First-principles data

At the HSE06 level, thallium fluoroberyllate (Tl2BeF4) (space group No. 143) shows a calculated VBM–CBM gap of 3.71 eV.

When Nb2O5 (phase not stated) is measured, the band gap is 3.4 eV (n-type). According to HSE06, niobia (Nb2O5) (space group No. 55) has a calculated VBM–CBM gap of 3.13 eV.

At the r2SCAN level, HfMoC2 (space group R-3m) shows a calculated VBM–CBM gap of 0.00 eV.

According to DD-r²SCANH with spin-orbit coupling, NaSbBr2F2 (space group No. 2) has a calculated VBM–CBM gap of 5.30 eV.

According to HSE06, KTlCu2O2 (space group No. 44) has a calculated VBM–CBM gap of 1.82 eV.

At the HSE06 level, NaPaO3 (space group No. 161) shows a calculated VBM–CBM gap of 5.15 eV.

At the r²SCAN+rVV10 level, Rb2SeI2Br4 (space group No. 87) shows a calculated VBM–CBM gap of 1.38 eV.

In experiments on Ba2BiNbO6 (double perovskite, R-3), the band gap is 2.8 eV (film, 300 K, UV-vis-NIR absorption). At the HSE06 level, Ba2BiNbO6 (space group No. 148) shows a calculated VBM–CBM gap of 3.11 eV.

At the PBE level, Ca2YbGa2H2 (space group No. 139) shows a calculated VBM–CBM gap of 0.00 eV.

At the r2SCAN level, sodium bisulfide (NaHS) (space group No. 160) shows a calculated VBM–CBM gap of 3.98 eV.

According to DD-r²SCANH with spin-orbit coupling, Ba2PBr (space group No. 166) has a calculated VBM–CBM gap of 2.38 eV.

Experiment gives AgBr (Fm-3m) a band gap of 2.5 eV (powder, UV-vis diffuse reflectance). According to r2SCAN, silver(I) bromide (AgBr) (space group No. 65) has a calculated VBM–CBM gap of 0.56 eV.

In the lab, CsSnCl3 (phase not stated) shows an optical gap of 2.88 eV (optical transmission). At the DD-RSH-CAM with spin-orbit coupling level, cesium trichlorostannate (CsSnCl3) (space group No. 160) shows a calculated VBM–CBM gap of 2.00 eV.

At the r2SCAN level, CsAu3 (space group No. 98) shows a calculated VBM–CBM gap of 0.00 eV.

According to PBE, sodium bismuth fluoride (NaBiF4) (space group No. 166) has a calculated VBM–CBM gap of 4.49 eV.

At the rev-vdW-DF2 level, BiTeF (space group No. 166) shows a calculated VBM–CBM gap of 0.92 eV.

At the HSE06 level, NaCd2SbTe (space group No. 164) shows a calculated VBM–CBM gap of 0.69 eV.

At the r2SCAN level, Hf5Al4 (space group No. 193) shows a calculated VBM–CBM gap of 0.00 eV.

According to HSE06, CuAlGeTe4 (space group I-4) has a calculated VBM–CBM gap of 0.78 eV.

Experimentally, Zn2In2S5 (R3m) has a band gap of 2.62 eV (IIIa, 300 K, direct, E perpendicular to c, reflection). According to HSE06, Zn2In2S5 (space group R3m) has a calculated VBM–CBM gap of 0.86 eV.

At the r2SCAN level, Os2AlSi (space group P21) shows a calculated VBM–CBM gap of 0.00 eV.

As measured, TlBiS2 (R-3m) has a band gap of 0.4 eV. At the HSE06 level, thallium bismuth sulfide (TlBiS2) (space group No. 166) shows a calculated VBM–CBM gap of 0.93 eV.

At the DD-r²SCANH with spin-orbit coupling level, thallous fluoride (TlF) (space group No. 129) shows a calculated VBM–CBM gap of 4.28 eV.

At the r²SCAN+D4 level, LiGe2As3 (space group No. 9) shows a calculated VBM–CBM gap of 0.42 eV.

At the r²SCAN+rVV10 level, KBa2NH2 (space group P-3m1) shows a calculated VBM–CBM gap of 1.53 eV.

At the r²SCAN+rVV10 level, YBC (space group No. 63) shows a calculated VBM–CBM gap of 0.00 eV.

According to DD-r²SCANH with spin-orbit coupling, CdHSI (space group No. 31) has a calculated VBM–CBM gap of 2.76 eV.

According to HSE06, BaSr2UN4 (space group Fmm2) has a calculated VBM–CBM gap of 2.26 eV.

As measured, BiSBr (Pnma) has an optical gap of 1.96 eV (optical absorption). At the HSE06+D3 level, bismuth sulfide bromide (BiSBr) (space group No. 62) shows a calculated VBM–CBM gap of 2.63 eV.

According to r2SCAN, Cs2Na3TaO5 (space group C2/c) has a calculated VBM–CBM gap of 4.09 eV.

According to HSE06 with spin-orbit coupling, CaThAs2 (space group No. 166) has a calculated VBM–CBM gap of 0.56 eV.

At the r2SCAN level, Ge2SiSe4 (space group No. 7) shows a calculated VBM–CBM gap of 1.48 eV.